Crystal & Symmetry & System & lab value & Method & Average volume per atom [Å^3/atom] \\
\hline
Sc5Co & C2/m & - & - & r2SCAN meta-GGA & 22 \\
Mn$_{4}$FePtNi$_{4}$ & P4mm & - & - & HISS & 13 \\
Ca$_{2}$IrGaO$_{6}$ & C2/m & - & - & OFR2 & 11 \\
Sr$_{6}$In$_{2}$O & Fm$\bar{3}$m & +1% [111] uniaxial strain & - & r2SCAN meta-GGA & 34 \\
SrNiP$_{6}$ & C2/m & - & - & WC & 19 \\
Sc$_{4}$RhCu$_{3}$ & P4/mmm & - & - & r2SCAN meta-GGA & 17 \\
TaSi$_{3}$C$_{4}$ & R3m & - & - & r2SCAN meta-GGA & 11 \\
Fe$_{2}$AlB$_{2}$ MAB phase & - & - & volume 9.28 Å³/atom (diffraction) & CHGNet 0.3.0 (machine-learned potential) & 9 \\
SrTi$_{2}$HfO$_{6}$ & P4/mmm & 4 GPa & - & DFT (PBEsol) & 11 \\
Na3AlF6 & I4/mmm & - & Na3AlF6 (P21/c): volume 11.74 Å³/atom (diffraction) & DFT-LDA & 13 \\
NaAg2AlCl6 & R3 & +1.6% biaxial strain in the (10-10) plane & - & r2SCAN meta-GGA & 23 \\
Al$_{5}$BNP$_{3}$As$_{2}$ & Pm & (100) plane strained biaxially by -1% & - & HSE06 hybrid DFT & 17 \\